## Cr3Si-type Mo₃Si
DFT-r2SCAN results
electronic density of states near the Fermi level (within about 0.4 eV): 0.462 states/eV per atom

## alpha-Ti in P63/mmc, at 5 GPa
DFT-PBE results
electronic density of states near the Fermi level (within about 0.2 eV): 1.040 states/eV per atom
avg. Fermi velocity vF: 2.656 10⁵ m/s

## cadmium zinc sulfide (CdZnS₂) in P4̄m2, +2.4% isotropic strain within the (001) plane
PBE+D3(BJ) results
strain-induced change in total energy: 4.787 meV atom⁻¹
mean in-plane stress σ∥ (positive = tensile): 1.401 GPa

## barium copper sulfide (BaCu₂S₂) in I4/mmm, +1% isotropic strain within the (001) plane
DFT-PBEsol results
remark: without LO-TO splitting
top zone-centre optical mode: 297 cm-1

## delta-AlLiO₂
r2SCAN+rVV10 results
volume per atom: 7.7 Å³ per atom
lab value: AlLiO2 (P41212): volume = 10.52 Å³/atom (diffraction)

## B1 OZn
RPBE results
volume per atom: 10.5 Å³ per atom
lab value: OZn (P63mc): volume = 11.90 Å³/atom (293 K, diffraction)

## cubic perovskite CsCdBr3 in Pm-3m
DFT-PBEsol results
effective mass of electrons: 0.14 m_e

## TiGa3 in P4/mmm
DFT-r2SCAN results
E_f: -0.13 eV per atom

## WC-type MoP
DFT-PBEsol results
electrical resistivity at 300 K: 10.2 μΩ-cm

## rubidium silver bromide (RbAg₃Br₄) in Pm3̄m
DFT (LDA) results
remark: doubtful: the gap is so narrow that the bands may be inverted
effective mass of electrons: 0.19 m_e

## cubic BaF₂ in Fm3̄m, under 4 GPa pressure
DFT-PBEsol results
volume per atom: 18.2 Å³ per atom
lab value: BaF2 (Fm-3m) at ambient pressure: volume = 19.86 Å³/atom (diffraction)

## B₂InN₂P in P3m1
DFT-r2SCAN results
volume per atom: 11.1 Å³ per atom

## TlCu2Se2 in I4/mmm
DFT-PBEsol results
E_f: -0.24 eV per atom
lab value: formation enthalpy = -118.6 kJ/mol (298 K, EMF of cells with a Cu+ solid electrolyte)

## titanium tantalum germanide (TiTaGe₂) in R3̄m
DFT-r2SCAN results
Debye characteristic temperature from elastic data: 333.8 K

## GeO₄Sn in Cmmm
DFT-PBEsol results
modulus of rigidity (Hill average): 104.6 GPa
VRH-averaged elastic modulus E: 269.1 GPa
isotropic Poisson ratio (VRH): 0.287
longitudinal sound velocity vl (polycrystalline): 7.307 km/s
speed of sound (shear waves, polycrystal): 3.997 km/s

## W3Cu in Pm-3m
DFT-r2SCAN results
E_f: 0.32 eV per atom